Calculated properties

1. tetragonal V2MoAl in P42/mmc, ε = -1.5% along [110], all other strain components zero: PBEsol near-Fermi-level density of states (DOS, window half-width ≈ 0.2 eV) 1.321 states/eV per atom, strain energy 2.405 meV atom⁻¹, uniaxial stress σ (positive in tension) -4.131 GPa
2. CdZnSi2O6 in P3m1: MACE-MPA-0 (machine-learned potential) volume per atom 10.6 Å³ per atom
3. Heusler Co2FeGe: r2SCAN theoretical density 8.821 g/cc, mean nearest-neighbor separation 2.470 Å, cell parameter a 5.703 Å, average distance from the Ge site to its 8 nearest neighbors 2.470 Å [observed: a = 5.751 Å (polycrystal, XRD)]
4. cubic SiTe2 in Pa-3, -1.6% axial strain in the [111] direction: r2SCAN volume per atom 26.0 Å³ per atom